Calculated properties

r2SCAN+rVV10 gives triclinic RuSiO5 (P1) a total magnetic moment per atom of 0.1 Bohr magnetons per atom.
r2SCAN meta-GGA gives monoclinic aluminum orthoborate (C2/c) an atomic volume of 11 Å^3/atom. When AlBO3 (R-3c) is measured, the volume is 7.91 Å³/atom (diffraction).
r2SCAN meta-GGA predicts that monoclinic B5C2 (C2/c) has a rigidity modulus of 293 GPa and a modulus of elasticity in tension of 643 GPa.
HSE06 hybrid DFT predicts that orthorhombic CaB2H8 (Fddd) has a computed band gap of 4.4 eV.
r2SCAN meta-GGA gives monoclinic SnGe7P16 (Pm) a cohesive energy of 3.53 eV/atom.
r2SCAN meta-GGA predicts that W5Mo (Cmmm) has an incompressibility of 312 GPa.
r2SCAN meta-GGA predicts that hexagonal VMo3S8 (P-6m2) (remark: the magnetic order is undecided) has a total magnetic moment per atom of 0.1 Bohr magnetons per atom.
r2SCAN+rVV10 predicts that Ni3RuSb3 (P6122) has a ρ of 9.42 g/cm3, a signed distance to the hull of all other phases (positive above) of 65 meV/atom, a cohesive energy of 4.43 eV/atom and a DOS(EF) of 0.55 per eV per atom.
r2SCAN meta-GGA gives triclinic Y2Zr5O10N2 (P-1) an atomic volume of 13 Å^3/atom.
r2SCAN meta-GGA gives orthorhombic LaMoN3 (Pnma) (no spin) a ρ of 7.01 g/cm3 and a cohesive energy of 5.69 eV/atom.
r2SCAN meta-GGA gives YGaMoO6 (P21) a ΔEf of -2.6 eV/atom.
r2SCAN meta-GGA predicts that triclinic Sr4Sn5W2O12 (P1) (no spin) has an atomic volume of 18 Å^3/atom.
r2SCAN meta-GGA predicts that tetragonal Co7NiPt2 (P4/mmm) has a ρ of 12.00 g/cm3, a signed distance to the hull of all other phases (positive above) of 92 meV/atom, a cohesive energy of 4.92 eV/atom and a DOS(EF) of 0.88 per eV per atom.
G0W0 from HSE06 predicts that trigonal HgNi3O4 (P-3m1) (start: HSE06) has a G₀W₀(HSE06) fundamental gap of 1.84 eV, a minimum direct quasiparticle gap within a single spin channel (G_0W_0, HSE06 starting point) of 2.12 eV, a CBM exchange splitting (G0W0, HSE06 starting point) of 0.00 eV and a splitting between majority- and minority-spin valence band edges in HSE06-based G0W0 of 0.00 eV.
PET-OMat, harmonic, on a structure that the potential relaxed and DFT didn't predicts that orthorhombic CuZr2O5 (Cmmm) has a lowest zone-center optical phonon frequency (MLIP, imaginary shown as negative) of 85 cm⁻¹, a highest Γ-point phonon frequency without LO-TO splitting (machine-learning potential) of 602 cm⁻¹, a lowest phonon frequency at cell-doubling wavevectors from a machine-learning potential (negative if imaginary) of 9 cm⁻¹, a most negative phonon frequency (MLIP, 0 if no imaginary modes) of 0 cm⁻¹, an upper limit of the phonon spectrum predicted by an ML potential of 781 cm⁻¹ and a ⟨ωph⟩ (ML potential) of 322 cm⁻¹.
r2SCAN+rVV10 predicts that monoclinic Sc2TaS5 (P2/c) has an atomic volume of 21 Å^3/atom.